Formula; Space group; System; Functional; Average volume per atom [Å^3/atom]; experimental value
Ti3C; No. 167; -; HSE06; 14; -
MgScPdZn; No. 44; -; PBEsol; 17; -
Ir2Ni; P-3m1; -2% uniaxial strain along [11-20]; MACE-MPA-0 (machine-learned potential); 13; -
RuRhGaGe; No. 216; -; r2SCAN; 14; -
dibarium nitride; No. 129; -; optPBE-vdW; 44; Ba2N (R-3m): volume = 35.03 Å³/atom (293 K, diffraction)
CaMg2CdO4; No. 65; +3% biaxial strain in the (001) plane; vdW-DF2; 13; -
MoSi2-type Au2Al; -; -; HSE06; 16; -
2H-silicon carbide; -; +1.6% biaxial strain in the (11-20) plane; WC; 11; unstrained SiC (P63mc): volume = 10.34 Å³/atom (diffraction)
Mg3Ga2O6; No. 160; -; r2SCAN; 11; -
barium zirconate; No. 140; -; MACE-MPA-0 (machine-learned potential); 15; BaZrO3 (Pm-3m): volume = 14.73 Å³/atom (diffraction)
BaPbCdO2Cl2; No. 8; -; r2SCAN; 23; -
Cs3P; No. 191; -; r2SCAN; 65; -